Simulation summary

Task: estimate the SOGGA11 result for Al1 Nb1 O4 (F-43m, no. 216) (in the GaNbO4 lattice).
Answer: softest optical mode frequency at q = 0 (negative if unstable) 136.3 cm-1

Task: estimate the DFT (PBEsol) result for Ruddlesden–Popper Sr3Ti2O7 (ε_biax = -0.8% in the (001) plane).
Answer: softest optical mode frequency at q = 0 (negative if unstable) 89.19 cm-1, relative permittivity εr (electronic contribution, averaged over directions) 5.450, mean long-wavelength refractive index 2.335 and birefringence n∥ − n⊥ relative to the optic axis -0.069
When unstrained Sr3Ti2O7 (I4/mmm) is measured, the electronic permittivity is 4.7 (powder, infrared reflectivity fit).

Task: estimate the HSE06 hybrid DFT result for Ag2 Zn1 (I4/mmm, no. 139) (ε_biax = +2.4% in the (100) plane).
Answer: softest optical mode frequency at q = 0 (negative if unstable) 76.73 cm-1

Task: estimate the GFN1-xTB (tight binding) result for rock-salt InP (Fm-3m) (-0.5% biaxial strain in the (110) plane).
Answer: softest optical mode frequency at q = 0 (negative if unstable) 236.3 cm-1

Q: What does DFT (PBEsol) give for O1 Sr1 (P4_2/mnm, no. 136)?
A: The softest optical mode frequency at q = 0 (negative if unstable) is 46.30 cm-1.

Q: What does PET-OMAD-S+D3(BJ) (machine-learned potential) give for CdCN2 (I-42d) (-1.5% biaxial strain in the (100) plane)?
A: The softest optical mode frequency at q = 0 (negative if unstable) is 17.82 cm-1.

Q: What does MACE-MPA-0 (machine-learned potential) give for Nb2 Zn1 (P4/nmm, no. 129)?
A: The softest optical mode frequency at q = 0 (negative if unstable) is 69.05 cm-1.

Q: What does MACE-MPA-0 (machine-learned potential) give for Cr1 Cu1 Se2 (R3m, no. 160) (at 15 GPa)?
A: The softest optical mode frequency at q = 0 (negative if unstable) is 96.45 cm-1.

Task: estimate the r2SCAN meta-GGA result for In1 O2 Rb1 (R-3m, no. 166) (in the KInO2 lattice).
Answer: softest optical mode frequency at q = 0 (negative if unstable) 99.14 cm-1, relative permittivity εr (electronic contribution, averaged over directions) 3.758, mean long-wavelength refractive index 1.939 and birefringence n∥ − n⊥ relative to the optic axis -0.129

Task: estimate the r2SCAN meta-GGA result for B1 In3 P4 (P-4m2, no. 115).
Answer: softest optical mode frequency at q = 0 (negative if unstable) 53.34 cm-1, lattice thermal conductivity at 300 K, averaged over x, y and z 6.521 W/mK, lattice thermal conductivity κ⊥ (normal to c) at 300 K 7.020 W/mK and average lattice thermal conductivity of the isotopically pure crystal at 300 K 6.535 W/mK

Q: What does MACE-MPA-0 (machine-learned potential) give for antiperovskite Ni3InN?
A: The softest optical mode frequency at q = 0 (negative if unstable) is 103.3 cm-1.

Task: estimate the PET-OMAD-S (machine-learned potential) result for Al2 C2 Nb3 Zr1 (P3m1, no. 156).
Answer: softest optical mode frequency at q = 0 (negative if unstable) 76.61 cm-1

Q: What does DFT (PBEsol) give for Ag2 Hf1 (P4/nmm, no. 129) (at 2.5 GPa)?
A: The softest optical mode frequency at q = 0 (negative if unstable) is 69.84 cm-1.

Q: What does DFT (PBEsol) give for Al2 Ga1 In1 N4 (C2/m, no. 12) (at 12 GPa)?
A: The softest optical mode frequency at q = 0 (negative if unstable) is 157.9 cm-1.

Task: estimate the r2SCAN meta-GGA result for CV2 (P-3m1) (+2.4% uniaxial strain along [11-20], other dimensions held).
Answer: softest optical mode frequency at q = 0 (negative if unstable) 199.3 cm-1

Q: What does DFT (PBEsol) give for C1 Ge1 Nb1 Ti1 (P-6m2, no. 187)?
A: The softest optical mode frequency at q = 0 (negative if unstable) is 95.84 cm-1, the ab-plane electron-phonon resistivity at 300 K is 23.69 μΩ cm, the phonon-limited electrical resistivity ρc at 300 K is 47.23 μΩ cm, the λe-ph is 0.598 and the electron mean free path (EMFP) at 300 K is 4.405 nm.

Q: What does r2SCAN meta-GGA give for As1 Ga1 In1 P1 (P-4m2, no. 115)?
A: The softest optical mode frequency at q = 0 (negative if unstable) is 52.50 cm-1.

Task: estimate the r2SCAN+D3(BJ) result for SiSSe (Ima2) (at 6 GPa).
Answer: softest optical mode frequency at q = 0 (negative if unstable) 114.9 cm-1

Task: estimate the rVV10 result for Pt1 S1 Se5 Sn2 (P3m1, no. 156) (at 6 GPa).
Answer: softest optical mode frequency at q = 0 (negative if unstable) 35.56 cm-1

Task: estimate the r2SCAN meta-GGA result for post-perovskite CaSnO3 (+1% strain applied along the [100] axis).
Answer: softest optical mode frequency at q = 0 (negative if unstable) 89.17 cm-1, relative permittivity εr (electronic contribution, averaged over directions) 3.938 and mean long-wavelength refractive index 1.984

Q: What does r2SCAN meta-GGA give for Al4 S1 Sb4 Zn1 (R3m, no. 160) (+3.38% shear, axes [0001] and [1-100])?
A: The softest optical mode frequency at q = 0 (negative if unstable) is 37.11 cm-1.

Task: estimate the r2SCAN meta-GGA result for Mg1 O3 Si1 (R32, no. 155).
Answer: softest optical mode frequency at q = 0 (negative if unstable) 235.7 cm-1, lattice thermal conductivity at 300 K, averaged over x, y and z 18.93 W/mK, lattice thermal conductivity κ⊥ (normal to c) at 300 K 17.03 W/mK, lattice contribution to the c-axis thermal conductivity at 300 K 22.74 W/mK and average lattice thermal conductivity of the isotopically pure crystal at 300 K 19.17 W/mK
In the lab, Mg1 O3 Si1 (enstatite, Pbca) shows a thermal conductivity of 4.47 W/(m K) (293 K), a thermal conductivity of 4.5 W/(m K) (298 K, average of literature measurements, mostly 20-35 C) and a thermal conductivity of 4.34 W/(m K) (293 K).

Q: What does SevenNet-0 (machine-learned potential) give for Cd2 Hg3 Se5 (R3m, no. 160)?
A: The softest optical mode frequency at q = 0 (negative if unstable) is 16.64 cm-1.

Q: What does DFT (PBEsol) give for Ba1 Pt2 Zn2 (I4/mmm, no. 139) (at 2 GPa)?
A: The softest optical mode frequency at q = 0 (negative if unstable) is 59.75 cm-1.